Simulation summary

Crystal & Space group & Case & Functional & Remark & Result & observed \\
\hline
CaReB4 & Pbam & - & r2SCAN & - & bulk modulus 210 GPa & - \\
Ga₁₁AuBi₁₂O₄₈ & C2/m, No. 12 & - & HSE06 & - & formation energy -1.1 eV per atom & - \\
CsNbO3 & P4mm & - & HSE06 & - & computed least direct gap 3.92 eV; computed band gap with spin-orbit coupling 3.07 eV; density 5.03 g/cm³; energy above competing phases 61 meV/atom & - \\
MgSb₂S₄ & Pnma, No. 62 & - & derived from HSE06, and from the study of doping limits (r2SCAN+rVV10, against HSE06's band edges) & - & span between the two doping limits 1.09 eV & - \\
TiHf₅C₄ & C2/m, No. 12 & - & r2SCAN & - & density 11.42 g/cm³; energy above competing phases 104 meV/atom; cohesive energy 7.52 eV/atom; states at Fermi level 0.52 per eV per atom & - \\
Al₄W₂₉TiBaGe₂B₃₂ & Cm, No. 8 & - & r2SCAN & - & density 13.07 g/cm³; energy above competing phases 26 meV/atom; cohesive energy 7.03 eV/atom; states at Fermi level 0.28 per eV per atom & - \\
AgLaCa₂AsBr₅ & P3̄m1, No. 164 & - & HSE06 & - & computed band gap 2.1 eV & - \\
Ga₁₂SbP₁₁ & Cm, No. 8 & - & HSE06 & - & computed band gap with spin-orbit coupling 1.27 eV & - \\
Hf₅Sc₁₇CsSe₂₄S₁₂ & P2/m, No. 10 & - & r2SCAN+rVV10 & - & volume 26 Å³ per atom & - \\
Au₂Ti₄SiC₂ & R3m, No. 160 & - & r2SCAN & - & net magnetic moment 0.0 μB per atom & - \\
SnBeN₂ & Pna2₁, No. 33 & - & r2SCAN+rVV10 & - & volume 11 Å³ per atom & - \\
SnFe₈Cs₈Ge₁₅O₄₈ & P1, No. 1 & - & r2SCAN+U & - & shear modulus 15 GPa; Young's modulus 39 GPa & - \\
BeZnMg₂Te₄ & Pmn2₁, No. 31 & carriers: holes & HSE06 & - & hole mass in HSE06, in the lightest direction 0.33 mₑ; hole mass in HSE06, in the heaviest direction 1.13 mₑ; assured density-of-states mass of the holes in HSE06 0.58 mₑ; complexity factor of the holes in HSE06 1.0; assured complexity factor of the holes in HSE06 1.0; least vertical distance from the holes' band to the next, near its edge, in HSE06 0.05 eV & - \\
CuGePS & Pca2₁, No. 29 & - & the study of doping limits (r2SCAN, against HSE06's band edges) & - & p-type doping limit above the valence-band top -0.52 eV; n-type doping limit below the conduction-band bottom 0.15 eV & - \\
Bi₂AgCa & P4/nmm, No. 129 & - & r2SCAN+rVV10 & - & formation energy -0.4 eV per atom & - \\
Hf2BN & Cmcm & (111) surface & r2SCAN & - & work function 3.2 eV & - \\
AlInCu₂S₄ & I4̄, No. 82 & - & r2SCANh & - & computed band gap 1.9 eV & - \\
Sc5Pd4Pt5ZnSn4 & I-4 & interstitial He & r2SCAN & in a cell of 19 atoms & binding energy of one added He atom -0.97 eV; volume that one added He atom takes up 3.3 Å³ & - \\
Cs2MgS3 & C2/m & - & HSE06 & - & computed band gap 3.0 eV & - \\
Rb2Li2Cu2SeS2 & I-4m2 & - & rev-vdW-DF2 & - & computed band gap 0.7 eV & - \\
AlHg₂Mg₂LiS₆ & P1, No. 1 & - & r2SCAN+rVV10 & - & density 4.17 g/cm³; cohesive energy 3.49 eV/atom & - \\
Ni₂Co & Cmcm, No. 63 & - & r2SCAN & - & net magnetic moment 1.1 μB per atom & - \\
ReVSi₄ & P6₄22, No. 181 & H interstitial & r2SCAN & - & binding energy of one added H atom -2.16 eV; volume that one added H atom takes up 4.1 Å³; change of the cell's net moment with one H atom added 0.96 μB & - \\
Al₂Ag₆Ta & P4/nmm, No. 129 & - & r2SCAN & - & net magnetic moment 0.0 μB per atom & - \\
(114)-oriented Ga₂Rh₂Ca surface & I4/mmm, No. 139 & - & r2SCAN & - & surface energy 1.3 J/m² & - \\
Cu₃Fe₂Ta & P6/mmm, No. 191 & - & PBEsol & - & density 10.58 g/cm³; energy above competing phases 372 meV/atom; states at Fermi level 0.80 per eV per atom & - \\
Co3AlSi5 & Imm2 & - & r2SCAN & - & shear modulus 61 GPa; Young's modulus 165 GPa & - \\
NiMo₃Ge₃Si & R3, No. 146 & - & r2SCAN & - & shear modulus 93 GPa; Young's modulus 239 GPa & - \\
In₆IrRh & Cmmm, No. 65 & - & r2SCAN & - & bulk modulus 92 GPa & - \\
Nb₄₉Ge₂₃ & Pm, No. 6 & - & r2SCAN & - & net magnetic moment 0.0 μB per atom & - \\
CaTe & P63/mmc & - & r2SCAN & - & volume 33 Å³ per atom & CaTe (Fm-3m): volume = 31.93 Å³/atom (diffraction) \\
MoKO₃ & Pm3̄m, No. 221 & - & r2SCAN & - & density 5.06 g/cm³; cohesive energy 5.23 eV/atom; states at Fermi level 0.215 per eV per atom & - \\